* hexagonal LaPt$_8$PbB$_2$ (space group P6/mmm): r2SCAN volume per atom 16.7 Å³ per atom
* tetragonal Fe$_3$B$_2$ (space group P4/mbm), spin-restricted: r2SCAN volume per atom 8.1 Å³ per atom
* tetragonal La$_4$TaN$_5$ (space group I4): r2SCAN volume per atom 16.8 Å³ per atom
* orthorhombic erbium manganite (ErMnO$_3$) (space group Pnma): r2SCAN volume per atom 11.0 Å³ per atom; vs measured: ErMnO3 (P63cm): volume = 12.32 Å³/atom (293 K, diffraction)
* monoclinic BaSrFe$_4$O$_7$ (space group Cc): r2SCAN+U volume per atom 14.7 Å³ per atom
* orthorhombic Ba$_2$CdTe$_3$ (space group Pnma): r2SCAN+rVV10 volume per atom 37.5 Å³ per atom; vs measured: volume = 37.20 Å³/atom (293 K, diffraction)
* rhombohedral Li$_2$GeTeO$_6$ (space group R3), spin-restricted: r2SCAN volume per atom 9.4 Å³ per atom
* K2Mg3H8 (space group Cmmm): r2SCAN volume per atom 12.3 Å³ per atom
* tetragonal aluminum orthoarsenate (AlAsO$_4$) (space group I-4): r2SCAN+rVV10 volume per atom 15.7 Å³ per atom; vs measured: volume = 13.29 Å³/atom (diffraction)
* monoclinic ScSb$_5$O$_9$ (space group Cm): r2SCAN+rVV10 volume per atom 15.3 Å³ per atom
* tetragonal CaMnBi$_2$ (space group P4/nmm): r2SCAN volume per atom 28.3 Å³ per atom; vs measured: volume = 28.05 Å³/atom (diffraction)
* Mn3Rh (space group Cmcm): r2SCAN volume per atom 14.2 Å³ per atom
* trigonal NiGeTeO$_6$ (space group P-31c): r2SCAN+U volume per atom 10.6 Å³ per atom
* monoclinic Ti$_3$W (space group P2$_1$/m): r2SCAN volume per atom 16.8 Å³ per atom
* monoclinic Nb$_5$C$_2$ (space group C2/c): r2SCAN volume per atom 14.8 Å³ per atom
* triclinic Ni$_5$(SeO$_3$)$_4$Br$_2$ (space group P-1): r2SCAN+U volume per atom 14.7 Å³ per atom; vs measured: volume = 14.56 Å³/atom (293 K, diffraction)
* orthorhombic Sc$_3$CO$_2$ (space group Immm): r2SCAN volume per atom 11.6 Å³ per atom
* ε-iron monosilicide: r2SCAN volume per atom 11.0 Å³ per atom
* Sr3Co2O6 (space group C2/m): HSE06 volume per atom 13.6 Å³ per atom
* cubic DyThNi$_4$ (space group F-43m): r2SCAN volume per atom 15.4 Å³ per atom
* rhombohedral Pt$_3$PbSnSe$_2$ (space group R-3m), spin-restricted: r2SCAN+rVV10 volume per atom 20.9 Å³ per atom
* tetragonal LaNb$_4$O$_6$ (space group P4/mmm): r2SCAN volume per atom 12.7 Å³ per atom
* orthorhombic zinc monoarsenide (ZnAs) (space group Pbca): r2SCAN volume per atom 19.4 Å³ per atom; vs measured: volume = 19.46 Å³/atom (100 K, diffraction)
* berlinite-type boron orthophosphate: r2SCAN+rVV10 volume per atom 9.4 Å³ per atom; vs measured: volume = 9.48 Å³/atom (diffraction)
* orthorhombic FeAl$_6$ (space group Cmcm): OFR2 volume per atom 14.6 Å³ per atom
* Mn3Ga2Al (space group Cmmm): r2SCAN volume per atom 14.0 Å³ per atom
* tetragonal In$_{24}$Sn$_5$ (space group I4/m): r2SCAN volume per atom 26.9 Å³ per atom
* hexagonal ScAgGe (space group P-62m): r2SCAN volume per atom 18.4 Å³ per atom
* tetragonal cadmium diarsenide (CdAs$_2$) (space group I4$_1$22): r2SCAN volume per atom 25.4 Å³ per atom
* orthorhombic Ca$_2$GaSbN$_4$ (space group Pmn2$_1$): r2SCAN volume per atom 15.3 Å³ per atom
* orthorhombic Zr$_4$ZnO$_2$ (space group Cmcm): r2SCAN volume per atom 15.4 Å³ per atom
* orthorhombic HfPtGe (space group Pnma), spin-restricted: r2SCAN volume per atom 16.8 Å³ per atom